At the r²SCAN level, HfVO4 (Imma) shows a volume per atom of 11.9 Å³/atom.
At the GGA-PBE level, OH₃F (#160) shows a volume per atom of 9.5 Å³/atom. Experimentally, OH3F (Pnma) has a volume of 8.03 Å³/atom (diffraction).